| compound | space group | system | method | volume [Å³/atom] | measured |
|---|---|---|---|---|---|
| TbB12 | Fm-3m | - | DFT (r2SCAN) | 8 | - |
| CoSn3 | Cmce | - | r2SCAN+rVV10 | 21 | - |
| CoAl2O4 | Fd-3m | - | r2SCANh | 9 | - |
| Mg<sub>2</sub>PtGe | #194 | - | DFT (r2SCAN) | 18 | - |
| GeAs<sub>2</sub>Se<sub>4</sub> | #166 | - | rev-vdW-DF2 | 23 | - |
| Rh<sub>2</sub>HfIn | #139 | - | DFT (r2SCAN) | 17 | - |
| InZr<sub>2</sub>Te<sub>4</sub> | #10 | - | r2SCAN+rVV10 | 33 | - |
| Ba<sub>2</sub>Zn(PO<sub>4</sub>)<sub>2</sub> | #12 | - | DFT (r2SCAN) | 16 | - |
| PrYMg<sub>4</sub> | #216 | - | DFT (r2SCAN) | 27 | - |
| Sc<sub>4</sub>SnTe<sub>4</sub> | #12 | - | DFT (r2SCAN) | 28 | - |
| Hf<sub>4</sub>GeC<sub>2</sub> | #63 | - | DFT (r2SCAN) | 16 | - |
| YPd<sub>4</sub> | #74 | - | DFT (r2SCAN) | 17 | - |
| HfFeGe | #189 | - | DFT (r2SCAN) | 16 | - |
| LiPt<sub>3</sub>B | #189 | - | DFT (r2SCAN) | 14 | volume 13.63 Å³/atom (diffraction) |
| YCoBN | #129 | - | DFT (r2SCAN) | 11 | - |
| In<sub>2</sub>SnS | #122 | - | HSEsol | 30 | - |
| CdZnSe2 | I-42d | - | r2SCAN+rVV10 | 25 | - |
| Fe2Zn11 | I-43m | - | DFT (r2SCAN) | 14 | - |
| gold (Au) | - | NM calculation | r2SCAN+rVV10 | 17 | Au (Fm-3m): volume 16.96 Å³/atom (diffraction) |
| BaYIn<sub>2</sub> | #123 | - | r2SCAN+rVV10 | 31 | - |
| ZrTi<sub>2</sub>Al | #38 | - | DFT (r2SCAN) | 18 | - |
| CuGe<sub>2</sub>P<sub>3</sub> | #9 | - | DFT (r2SCAN) | 19 | - |
| Li<sub>2</sub>CdTiO<sub>4</sub> | #121 | - | DFT (r2SCAN) | 12 | - |
| SrOs<sub>2</sub>B<sub>2</sub> | #139 | - | DFT (r2SCAN) | 17 | - |
| MgZnSnO<sub>4</sub> | #95 | - | DFT (r2SCAN) | 11 | - |
| CoMoC<sub>2</sub>O<sub>4</sub>N<sub>2</sub>H<sub>8</sub> | #14 | - | r2SCAN+rVV10 | 9 | volume 9.64 Å³/atom (293 K, diffraction) |
| CrCo6Ga5 | Cmmm | - | DFT (r2SCAN) | 12 | - |
| Ni9Ge4B2 | I-42m | - | DFT (r2SCAN) | 11 | - |
| indium monoselenide (InSe) | #139 | - | r2SCAN+rVV10 | 25 | - |
| KY2CuS4 | Cmcm | - | DFT (r2SCAN) | 23 | volume 22.50 Å³/atom (diffraction) |
| Ba8Nb15SbO48 | Cm | - | r2SCANh | 14 | - |
| MoSn<sub>2</sub> | #180 | - | DFT (r2SCAN) | 21 | - |